First-principles data

SrLaAg2As2 (space group P-3m1), on the lattice of SrLaAg2Sb2 by PET-MAD-S 1.6 (machine-learned potential) (remark: without LO-TO splitting) -> highest-frequency Γ mode without LO–TO splitting 117 cm⁻¹
Sr2AgHg (space group Amm2, orthorhombic) by DFT-PBEsol (remark: without LO-TO splitting) -> highest-frequency Γ mode without LO–TO splitting 118 cm⁻¹
AgIn2Au (space group I4mm) by PET-OMAD-S (machine-learned potential) (remark: without LO-TO splitting) -> highest-frequency Γ mode without LO–TO splitting 171 cm⁻¹
BaCa2Br6 (space group P-31m, trigonal) by DFT-r2SCAN (remark: without LO-TO splitting) -> highest-frequency Γ mode without LO–TO splitting 210 cm⁻¹
NbV2In3 (space group C2/m, monoclinic) by DFT-HSE06 (remark: without LO-TO splitting) -> highest-frequency Γ mode without LO–TO splitting 249 cm⁻¹
LaNiSn2Ge (space group I4mm, tetragonal) by DFT-PBEsol (remark: without LO-TO splitting) -> highest-frequency Γ mode without LO–TO splitting 265 cm⁻¹
ordered Hg0.5Zn0.5Te (space group I-42d, tetragonal), at 4.5 gigapascals by DFT-HSE06 (remark: without LO-TO splitting) -> highest-frequency Γ mode without LO–TO splitting 208 cm⁻¹
Al2Se2Te (space group I41md, tetragonal), uniaxially strained by -4.5% along [100], zero transverse strain by DFT-r2SCAN (remark: without LO-TO splitting) -> highest-frequency Γ mode without LO–TO splitting 443 cm⁻¹
RuAl2 (space group I4/mmm, tetragonal), uniaxially strained by -2.25% along [110], zero transverse strain by MACE-MPA-0 (machine-learned potential) (remark: without LO-TO splitting) -> highest-frequency Γ mode without LO–TO splitting 436 cm⁻¹
Fe3S4 (space group Fd-3m, cubic), at 5 gigapascals by DFT-PBEsol (remark: doubtful; without LO-TO splitting) -> highest-frequency Γ mode without LO–TO splitting 470 cm⁻¹
Sr2MnO4 (space group I4/mmm), +2.4% biaxial strain in the (100) plane, other dimensions held by DFT-r2SCAN (remark: not the ground state; without LO-TO splitting) -> highest-frequency Γ mode without LO–TO splitting 507 cm⁻¹
Mg3Pd2CuGa3 (space group P-62m, hexagonal) by PET-OMat-S (machine-learned potential) (remark: without LO-TO splitting) -> highest-frequency Γ mode without LO–TO splitting 264 cm⁻¹
wurtzite GaN, +3% equibiaxial strain in (10-10), other strain components zero by DFT-r2SCAN (remark: without LO-TO splitting) -> highest-frequency Γ mode without LO–TO splitting 639 cm⁻¹; vs lab value: unstrained GaN (P63mc): highest zone-centre phonon 692 cm⁻¹ (300 K, inelastic x-ray scattering)
RbBrF2 (space group P63/mmc, hexagonal) by DFT-r2SCAN (remark: without LO-TO splitting) -> highest-frequency Γ mode without LO–TO splitting 503 cm⁻¹
CuAlTe2 (space group R3m) by MACE-MPA-0 (machine-learned potential) (remark: without LO-TO splitting) -> highest-frequency Γ mode without LO–TO splitting 324 cm⁻¹
Ba4As2ClBr (space group P2/m, monoclinic), in the Sr4As2ClBr lattice by DFT-PBEsol (remark: without LO-TO splitting) -> highest-frequency Γ mode without LO–TO splitting 172 cm⁻¹
Ag2CdZrS4 (space group I-42m, tetragonal), (100) biaxial strain, ε = -1.5% by DFT-HSE06 (remark: without LO-TO splitting) -> highest-frequency Γ mode without LO–TO splitting 368 cm⁻¹
In5N4As (space group I-4m2, tetragonal) by PET-OMAD-S (machine-learned potential) (remark: without LO-TO splitting) -> highest-frequency Γ mode without LO–TO splitting 524 cm⁻¹
SrPbHgO2ICl (space group Cm) by DFT-HSE06 (remark: without LO-TO splitting) -> highest-frequency Γ mode without LO–TO splitting 575 cm⁻¹
Cs2LiInCl6 (space group P-3m1, trigonal) by DFT-r2SCAN (remark: without LO-TO splitting) -> highest-frequency Γ mode without LO–TO splitting 342 cm⁻¹; vs lab value: Cs2LiInCl6 (R-3m): highest zone-centre phonon 321 cm⁻¹ (powder, Raman)
CaHOF (space group R3m, rhombohedral) by DFT-r2SCAN (remark: without LO-TO splitting) -> highest-frequency Γ mode without LO–TO splitting 3671 cm⁻¹
BaSe2 (space group I4/mmm, tetragonal) by DFT-PBEsol (remark: without LO-TO splitting) -> highest-frequency Γ mode without LO–TO splitting 272 cm⁻¹
Zn4O3S (space group I-42m, tetragonal) by r²SCAN+D3(BJ) (remark: without LO-TO splitting) -> highest-frequency Γ mode without LO–TO splitting 509 cm⁻¹
LaAlSeS (space group Pm, monoclinic), +1.6% equibiaxial strain in (001), other strain components zero by DFT-PBEsol (remark: without LO-TO splitting) -> highest-frequency Γ mode without LO–TO splitting 308 cm⁻¹